First-principles data

Cu<sub>5</sub>Ge [C2/m, #12] was studied in r2SCAN+SOC, where its energy of formation equals 0.0 eV/atom.
Within DFT (LDA), HgAg<sub>2</sub>GeTe<sub>4</sub> [I-42m, #121] is found to have an energy of formation of 0.0 eV/atom.
Within DFT (LDA), TiCa<sub>6</sub>O<sub>8</sub> [Fm-3m, #225] (remark: doubtful: it includes the strain energy of another functional's geometry) is found to have an energy of formation of -3.4 eV/atom.
Ba3SrN4I2 [P1] was studied in PET-OMat-S (machine-learned potential), where its energy of formation equals -1.0 eV/atom.
Within DFT-r2SCAN, Ga<sub>2</sub>AlPt<sub>9</sub> [P-3m1, #164] is found to have an energy of formation of -0.5 eV/atom.
Ti<sub>5</sub>W [R32, #155] was studied in DFT-HSE06, where its energy of formation equals 0.1 eV/atom.
Within DFT-r2SCAN, SnAu [P2/m, #10] is found to have an energy of formation of 0.1 eV/atom. As measured, SnAu (P63/mmc) has a formation enthalpy of -30.5 kJ/mol, or -0.158 eV per atom (at 273 K, by metal solution calorimetry).
Within DFT-HSE06, TaNa<sub>3</sub>Se<sub>4</sub> [I-42m, #121] is found to have an energy of formation of -1.1 eV/atom.
Within optB88-vdW, CoYSi [P4/nmm, #129] is found to have an energy of formation of -0.7 eV/atom.
Within optB88-vdW, CuRhLaCa [Amm2, #38] (remark: doubtful: it includes the strain energy of another functional's geometry) is found to have an energy of formation of -0.5 eV/atom.
ordered Ga<sub>0.25</sub>In<sub>0.75</sub>As<sub>0.75</sub>Sb<sub>0.25</sub> [P3m1, #156] was studied in DFT-HSE06, where its energy of formation equals -0.3 eV/atom.
ordered TiS<sub>0.5</sub>Se<sub>0.5</sub>Te [P3m1, #156] was studied in r2SCAN+rVV10, where its energy of formation equals -1.2 eV/atom.
ordered Ba<sub>0.5</sub>Ca<sub>0.5</sub>PtO<sub>3</sub> [Amm2, #38] was studied in DFT (LDA) (remark: doubtful: it includes the strain energy of another functional's geometry), where its energy of formation equals -1.9 eV/atom.
Within DFT-PBEsol, Al<sub>2</sub>CuIr [P6<sub>3</sub>mc, #186] is found to have an energy of formation of -0.5 eV/atom.
Zr<sub>2</sub>HfSe<sub>6</sub> [P-31m, #162] was studied in rVV10, where its energy of formation equals -1.3 eV/atom.
NbY<sub>3</sub>O<sub>7</sub> [Cmcm, #63] was studied in SevenNet-l3i5 (machine-learned potential), where its energy of formation equals -3.3 eV/atom.
Within r2SCAN-L, Bi<sub>2</sub>Sc<sub>3</sub> [R-3m, #166] is found to have an energy of formation of -0.5 eV/atom.
Hf2ZrNbN4 [P3m1] was studied in DFT-HSE06 (remark: doubtful: it includes the strain energy of another functional's geometry), where its energy of formation equals -1.6 eV/atom.
Within DFT-r2SCAN, GaMg<sub>2</sub> [P-62m, #189] is found to have an energy of formation of -0.2 eV/atom. As measured, GaMg2 (P-62c) has a formation enthalpy of -35.1 kJ/mol (referred to solid Mg and solid Ga).
AuK<sub>2</sub>H<sub>5</sub> [I4mm, #107] was studied in DFT-r2SCAN, where its energy of formation equals -0.2 eV/atom.
Tl3SeCl [C2/m] was studied in DFT-r2SCAN (remark: doubtful: it includes the strain energy of another functional's geometry), where its energy of formation equals -0.7 eV/atom.
Within DFT-HSE06, SrMgAu2Si2 [P-3m1] is found to have an energy of formation of -0.5 eV/atom.
Within r2SCAN+rVV10, Si<sub>3</sub>Te<sub>4</sub> [R-3m, #166] is found to have an energy of formation of 0.1 eV/atom.
SrCuSi [P63/mmc] was studied in r2SCAN-L, where its energy of formation equals -0.4 eV/atom.
Within r2SCAN+D3(BJ)-ATM, ordered K<sub>0.5</sub>Na<sub>0.5</sub>NbO<sub>3</sub> [R3m, #160] is found to have an energy of formation of -2.8 eV/atom.
Within r2SCAN-L, Ta2NbPt [P4/mmm] is found to have an energy of formation of -0.3 eV/atom.
AuCsSe<sub>3</sub> [C2/c, #15] was studied in r2SCAN+D4+SOC, where its energy of formation equals -0.6 eV/atom.
Within SOGGA, WVN [P3m1] is found to have an energy of formation of -0.6 eV/atom.
In<sub>3</sub>TeIS [P3m1, #156] was studied in DFT-HSE06 (remark: doubtful: it includes the strain energy of another functional's geometry), where its energy of formation equals -0.4 eV/atom.
Ag<sub>2</sub>AuHf [I4/mmm, #139] was studied in DFT-PBEsol, where its energy of formation equals -0.2 eV/atom.
Within r2SCAN+D3(BJ)-ATM, MgCd2Zn3Te6 [P3m1] (remark: doubtful: it includes the strain energy of another functional's geometry) is found to have an energy of formation of -0.6 eV/atom.
Within AM05, HfTi2Ga3 [P-3m1] (remark: doubtful: it includes the strain energy of another functional's geometry) is found to have an energy of formation of -0.4 eV/atom.